Crystal; Symmetry; Case; experiment; Method; Remark; Atomic volume [Å^3/atom]
TaNb5N6; C2/m; -1% biaxial strain in the (001) plane; -; GGA-PBEsol; -; 10.4
La2YLuO6; Pm; ε_[010] = -3.6%, uniaxial; -; SevenNet-0 (machine-learned potential); -; 15.4
Cu2CdSnO4; P-3m1; -; -; DFT-LDA; -; 14.0
Ca2ZrSnO6; P4/mmm; -; -; GGA-PBE; -; 13.7
ZnCd2Hg3S3Te3; Cm; under biaxial strain of +1% in the (001) plane; -; DFT-LDA; -; 28.2
In5Sn7; I4mm; -; -; PET-MAD-S 1.6 (machine-learned potential); -; 29.5
ordered IrGe0.25Si0.75; R3; -; -; GGA-PBE; -; 13.9
PdCoAl4; R-3m; at 10 GPa; -; PET-MAD-S 1.6 (machine-learned potential); -; 14.9
BN (boron nitride); P-6m2; -; BN (F-43m): volume 5.91 Å³/atom (diffraction); GFN1-xTB (tight binding); -; 9.3
KLaTi2O6; P4/mmm; under biaxial strain of +1% in the (001) plane; -; DFT-LDA; -; 11.6
zincblende copper(I) chloride; F-43m; initial structure: zinc blende; volume 19.90 Å³/atom (diffraction); GGA-PBEsol; -; 18.6
cubic rubidium hexaiodostannate; -; -; volume 43.36 Å³/atom (diffraction); PBEsol+D3; -; 41.8
Sn2SiGe3; Imm2; under biaxial strain of -0.5% in the (001) plane; -; GGA-PBEsol; -; 25.9
α-quartz germania; P3_221; -; volume 13.53 Å³/atom (diffraction); GGA-PBEsol; -; 13.7
InAl5N6; P3m1; under biaxial strain of -0.8% in the (0001) plane; -; DFT-LDA; -; 10.9
delta-tungsten mononitride; -; -; volume 10.23 Å³/atom (diffraction); GGA-PBE; -; 10.3
L10 NiZn; P4/mmm; under biaxial strain of +1% in the (001) plane; unstrained NiZn (P4/mmm): volume 12.19 Å³/atom (diffraction); PET-MAD-S 1.6 (machine-learned potential); -; 11.5
RuCu2Al; R-3m; -; -; GGA-PBE; -; 13.0
Pd2Ni2GeSi3; Pm; under biaxial strain of +1% in the (001) plane; -; AM05; -; 13.7
CuAlSn; I4mm; -; -; GGA-PBE; -; 18.5
Pb5S2SeTe2; I4mm; -; -; MACE-MPA-0 (machine-learned potential); -; 31.7
Hf8N5; P-4m2; ε_[001] = +2.4%, uniaxial; -; GGA-PBEsol; -; 14.1
BaSrTi2O6; Cm; -1.6% biaxial strain in the (010) plane; -; GGA-PBEsol; -; 12.0
SnSiC2; P63mc; -; -; PET-MAD-S 1.6 (machine-learned potential); -; 13.2
BaB2S4; Cc; under biaxial strain of +2.4% in the (100) plane; unstrained BaB2S4 (Cc): volume 20.99 Å³/atom (diffraction); PBEsol+D3; -; 20.6
CaSO4 (calcium sulfate); F-43m; at p = 2 GPa; CaSO4 (Cmcm) at ambient pressure: volume 12.73 Å³/atom (diffraction); PET-OMat-S (machine-learned potential); -; 24.8
Hf2ZrTiS8; P2/m; -; -; PET-OMat-S+D3(BJ) (machine-learned potential); -; 20.8
Ru2Pt; C2/m; -; -; GGA-PBEsol; -; 13.9
hexagonal tungsten(VI) oxide; P6/mmm; -; volume 14.99 Å³/atom (diffraction); GGA-PBE; -; 15.1
Zr2CoAg; Amm2; under biaxial strain of -1.5% in the (010) plane; -; PET-OMat-S (machine-learned potential); -; 18.5
low cristobalite (silica); -; ε_[110] = -1%, uniaxial; unstrained SiO2 (P41212): volume 14.11 Å³/atom (10 K, diffraction); GGA-PBE; doubtful: the reference from which the result counts may be unsound; 14.1
1T-hafnium ditelluride; -; -; -; DFT-LDA; -; 27.4